Within r²SCAN, RbXeF5 in Imm2 is found to have a magnetic moment of 0.00 μB/atom.
Within HSE06+D3, NbS2Cl2 in C2/m is found to have a cell volume per atom of 20.6 A^3/atom. In the lab, it shows a volume of 21.75 Å³/atom (diffraction).
Within PBE, TiO in P-62m is found to have a magnetic moment of 0.00 μB/atom.
Within r²SCAN, Ba4CaCdBi4 in I222 is found to have an electronic contribution to the dielectric constant from r2SCAN of 10.01.
Within r²SCAN, Th4Ni3Pt in Amm2 is found to have a magnetic moment of 0.00 μB/atom.
Ge2W5As2Te10 in P3m1 was studied in HSE06, where its calculated band gap Eg equals 0.85 eV.
Within HSE06, LiCuF4 in I4/mcm is found to have a calculated Eg (direct) of 3.74 eV.
Rb2Li3InTe4 in C222 was studied in PBE, where its ρ equals 4.12 g/cm^3, its formation energy with respect to competing phases equals -26 meV atom⁻¹ and its crystal binding energy relative to isolated atoms equals 2.78 eV/atom.
BaGe2As2 in P42mc was studied in r²SCAN, where its ρ equals 5.34 g/cm^3, its formation energy with respect to competing phases equals -29 meV atom⁻¹ and its crystal binding energy relative to isolated atoms equals 3.73 eV/atom. In the lab, it shows a density of 5.37 g/cm³ (single crystal, measured density).
Within B3LYP, FeO in C2/c is found to have a magnetic moment of 0.00 μB/atom.
Within HSE06, Ba2PbCl6 in P31c is found to have a calculated band gap Eg of 4.82 eV.
Within a test of r²SCAN's magnetic order (no splitting calculated), Li2ReO4 in I41md is found to have a mean altermagnetic spin-splitting energy calculated with the HSE06 hybrid functional of 0.000 eV.